Calculated properties

1. Zr$_2$P$_2$O (space group C2/m), (100) biaxial strain, ε$_∥$ = -3%, ε$_⊥$ = 0: DFT-PBEsol (remark: without LO-TO splitting) top zone-centre optical mode 613 cm-1
2. TeSe$_2$ (space group C2), uniaxially strained by +1.6% along [010]: optPBE-vdW (remark: doubtful: it relaxed to a cell whose proportions differ from the given one's by over 8%; without LO-TO splitting) top zone-centre optical mode 173 cm-1
3. Na$_3$Sr$_3$AsSb$_2$ (space group P$\bar{6}$2m), at 1.5 GPa: hybrid DFT (HSE06) (remark: without LO-TO splitting) top zone-centre optical mode 213 cm-1
4. Ta-Mo compound Ta$_4$Mo (space group I4/m): PET-OMAD-S (machine-learned potential) (remark: without LO-TO splitting) top zone-centre optical mode 212 cm-1
5. SC16 GaAs, uniaxially strained by +1% along [001]: GFN1-xTB (tight binding) (remark: without LO-TO splitting) top zone-centre optical mode 229 cm-1; vs observed: unstrained GaAs (F-43m): highest zone-centre phonon 268.2 cm⁻¹ (far-infrared ellipsometry)
6. BaOBr (space group C2/m): r2SCAN+D3(BJ) (remark: without LO-TO splitting) top zone-centre optical mode 812 cm-1
7. Cu2CdSiS2Se2 (space group Fmm2), at 1 GPa: DFT-PBEsol (remark: without LO-TO splitting) top zone-centre optical mode 465 cm-1
8. cubic perovskite CsMgCl$_3$ (space group Pm$\bar{3}$m): BEEF-vdW (remark: without LO-TO splitting) top zone-centre optical mode 204 cm-1
9. KLiO (potassium lithium oxide) (space group Cmce), shear strain of +1.5% between the [100] and [010] directions: DFT-PBEsol (remark: without LO-TO splitting) top zone-centre optical mode 672 cm-1
10. In$_6$AlAs$_6$Sb (space group R3m): PET-MAD-S 1.6 (machine-learned potential) (remark: without LO-TO splitting) top zone-centre optical mode 323 cm-1
11. FrAgHgS2 (space group I-4m2): DFT (r2SCAN) (remark: without LO-TO splitting) top zone-centre optical mode 239 cm-1
12. Mg$_2$FeH$_6$ (magnesium iron hydride) (space group Fm$\bar{3}$m): DFT-PBEsol (remark: without LO-TO splitting) top zone-centre optical mode 1924 cm-1; vs observed: highest zone-centre phonon 1873 cm⁻¹ (Raman and inelastic neutron scattering)